tetragonal Mg<sub>6</sub>N<sub>2</sub>PSb [P4/mmm] by HSE06@PBE -> computed minimum direct energy gap 2.001 eV
monoclinic Si<sub>2</sub>GeO<sub>6</sub> [C2], (001) plane strained biaxially by -3%, remaining dimensions unchanged by PBE (remark: doubtful) -> m<sub>h</sub>* (harmonic average over directions) 4.133 mₑ
orthorhombic ZnAl<sub>2</sub>S<sub>2</sub>Se<sub>2</sub> [Cmm2] by LDA -> enthalpy of formation -0.95 eV/atom
vacancy-ordered double perovskite I₆PdRb₂ by B3LYP -> computed VBM–CBM gap 0.81 eV
tetragonal SnTiO<sub>2</sub>S [P4/mmm] by LDA -> enthalpy of formation -2.11 eV/atom
trigonal CoAg intermetallic [P3m1], -0.5% (0001) biaxial strain by LDA -> computed VBM–CBM gap 0.00 eV
monoclinic GaAlPSb [Cm] by PET-MAD-S 1.6 (machine-learned potential) -> elastic-constant Debye temperature T<sub>D</sub> 336.7 K
rhombohedral scandium zinc oxide Sc<sub>2</sub>ZnO<sub>4</sub> [R3m] by rigid-ion Morse (force field) -> V/N 12.4 Å3/atom
orthorhombic Ga<sub>4</sub>NPAs<sub>2</sub> [Amm2], ordered Imm2 structure with 50% unlike-atom pairs by PET-OMat-S (machine-learned potential) -> V/N 19.7 Å3/atom
hexagonal calcium gallium nitride Ca<sub>6</sub>GaN<sub>5</sub> [P6<sub>3</sub>/mcm], with the lattice vectors of Sr<sub>6</sub>GaN<sub>5</sub> by r2SCAN+D3(BJ) -> electron band mass 0.33 mₑ
AuCu3-type LaTl<sub>3</sub> by PBE -> enthalpy of formation -0.34 eV/atom [expt.: formation enthalpy -181 kJ/mol (AuCu3 type, 298 K, calorimetry)]
wurtzite GaP [P63mc] by LDA -> elastic-constant Debye temperature T<sub>D</sub> 431.3 K [expt.: GaP (zincblende, F-43m): Debye temperature 456 K]
monoclinic In<sub>2</sub>V<sub>2</sub>O<sub>3</sub>S<sub>3</sub> [C2], ferromagnetic order by PBE+U -> computed VBM–CBM gap 0.42 eV
rhombohedral Li<sub>2</sub>GeMoO<sub>6</sub> [R-3], sheared by +4.5% between the [11-20] and [1-100] axes by PBEsol (remark: without LO-TO splitting) -> highest-frequency Γ mode without LO–TO splitting 860 cm-1
hexagonal TiRh intermetallic [P-6m2] by LDA -> electronic density of states near the Fermi level (within about 0.2 eV) 1.464 states/eV per atom, ⟨v<sub>F</sub>⟩ 2.625 10⁵ m/s
MgCdCo2O4 [Pm] by PBE (remark: not the ground state) -> total magnetic moment per atom 0.76 μ_B/atom
orthorhombic thorium cobalt nitride Th<sub>2</sub>CoN<sub>3</sub> [Immm] by LDA -> enthalpy of formation -1.59 eV/atom
rhombohedral titanium vanadium carbide TiVC<sub>2</sub> [R-3m], -3% (11-20) biaxial strain by GFN1-xTB (tight binding) -> elastic strain energy 22.56 meV atom⁻¹, average in-plane stress (tensile positive) -13.62 GPa
Al₂GaInSb₄ [Pmm2], pressure: 3 GPa by PBEsol -> lowest zone-centre optic mode frequency (negative when imaginary) 34.12 cm-1
tetragonal strontium calcium ruthenium oxide SrCaRu<sub>2</sub>O<sub>6</sub> [P4/mmm], at 8 GPa by PBEsol+D3(BJ)-ATM -> spin polarization ratio near the Fermi energy 9.24 %
monoclinic scandium gallium aluminum nitride ScGaAl<sub>6</sub>N<sub>8</sub> [Pm] by PBEsol -> enthalpy of formation -1.40 eV/atom
In2Ga2SSe3 [P3m1] by PBE+D3(BJ) -> lowest zone-centre optic mode frequency (negative when imaginary) 18.20 cm-1
orthorhombic Mn<sub>5</sub>FeSn<sub>2</sub> intermetallic [Amm2], (010) plane strained biaxially by +2.4%, remaining dimensions unchanged by PET-OMat-S (machine-learned potential) -> elastic strain energy 11.89 meV atom⁻¹, average in-plane stress (tensile positive) 4.797 GPa
SnSiO4 [Pc], +3% biaxial strain in the (001) plane by r2SCAN -> electron band mass 0.59 mₑ
MnNi2Zn [Pmmm], +1.5% shear strain between [010] and [100] by PBE+rVV10L -> total magnetic moment per atom 1.08 μ_B/atom
ZrSnSSe3, sheet, +2.4% uniaxial strain along a shortest lattice vector by PBE -> in-plane strain perpendicular to the loading direction -1.013 %
MnNi2Cu [Cmmm], +1% uniaxial strain along [100], other dimensions held by PET-OMat-S (machine-learned potential) (remark: doubtful: it relaxed to a cell whose proportions differ from the given one's by over 8%) -> elastic strain energy 0.961 meV atom⁻¹, uniaxial stress (+ tensile, − compressive) 2.591 GPa
rhombohedral CdZn<sub>4</sub>S<sub>4</sub>Te [R3m], -2% (0001) biaxial strain by PBE -> elastic strain energy 7.199 meV atom⁻¹, average in-plane stress (tensile positive) -2.422 GPa
tetragonal niobium oxide NbO<sub>2</sub> [I4<sub>1</sub>/amd], ε_[001] = +3%, uniaxial by MACE-MPA-0 (machine-learned potential) -> V/N 13.1 Å3/atom [expt.: unstrained NbO2 (I41/a): volume 11.59 Å³/atom (diffraction)]
BiSbS<sub>3</sub>, ultrathin sheet, with the lattice vectors of BiSbSe<sub>3</sub> by LDA -> EA 5.88 eV
trigonal mercury zinc sulfide HgZnS<sub>2</sub> [P3m1], ε_[11-20] = +3%, uniaxial by PBEsol (remark: without LO-TO splitting) -> highest-frequency Γ mode without LO–TO splitting 322 cm-1
LiNa7O4 [C2/m] by MACE-MPA-0 (machine-learned potential) -> lowest zone-centre optic mode frequency (negative when imaginary) -115.3 cm-1